Calculated properties

LiBS₂ (I-42d, tetragonal) was studied in DFT-PBEsol (remark: doubtful: it includes the strain energy of another functional's geometry), where its formation enthalpy equals -0.85 eV atom⁻¹. Within DFT (LDA), Ni (remark: doubtful: the average over energy may be far from the value at the Fermi level itself, and can even change the other way) is found to have an electronic density of states near the Fermi level (within about 0.4 eV) of 2.182 states/eV per atom. ordered Mg₀.₆Cd₀.₄O (I4/mmm, tetragonal) (-1.2% biaxial strain in the (100) plane) was studied in DFT-PBEsol, where its strain-induced change in total energy equals 3.047 meV atom⁻¹ and its mean in-plane stress σ∥ (positive = tensile) equals -3.471 GPa. A 2D sheet of CdI₂ (-1.5% biaxial strain in its plane) was studied in SevenNet-0 (machine-learned potential), where its strain-induced change in total energy equals 2.311 meV atom⁻¹ and its average in-plane stress σ2D (+ tensile, − compressive) equals -0.471 N/m. Within DFT (r2SCAN), ordered Hf₀.₅Zr₀.₅O₂ (I4₁/a, tetragonal) (+0.5% uniaxial strain along [001]) is found to have an average lateral strain of -0.052 %. Ru₃VTa₂Si₃ (Amm2, orthorhombic) was studied in SevenNet-0 (machine-learned potential), where its volume per atom equals 14.6 Å3/atom. Within DFT-PBEsol, Sb (Pm-3m) (started as Pm-3m) is found to have a lattice parameter a of 3.068 Å, a D_calc of 7.003 g/cm³, a mean nearest-neighbour (NN) spacing of 3.068 Å and a minimum Sb–neighbor distance d_min of 3.068 Å. Experiment gives Sb (Pm-3m) a = 3.16 Å (diffraction). Experiment gives Sb (metallic, hexagonal, R-3m) a density of 6.684 g/cm³. Within DFT (r2SCAN), NiLiP₂O₇ (C2, monoclinic) (-0.8% biaxial strain in the (100) plane) is found to have a maximum distance from Ni to its first-shell neighbors of 2.101 Å and an out-of-plane strain ε⊥ for the (100) orientation of 0.613 %. HfSSe (P2/m, monoclinic) (+3% biaxial strain in the (100) plane, other dimensions held) was studied in rev-vdW-DF2, where its strain-induced change in total energy equals 20.01 meV atom⁻¹ and its mean in-plane stress σ∥ (positive = tensile) equals 4.253 GPa. Within r2SCAN+D3(BJ), ZrPtSe4 (P2/m) (at 1.5 GPa) is found to have a theoretical energy gap of 0.21 eV. Within MACE-MPA-0+D3(BJ) (machine-learned potential), SnTiHf₂S₈ (Cm, monoclinic) (+3% biaxial strain in the (100) plane) is found to have a volume per atom of 21.8 Å3/atom. VHI (P6₃/mmc, hexagonal) was studied in DFT (r2SCAN), where its theoretical energy gap equals 0.00 eV.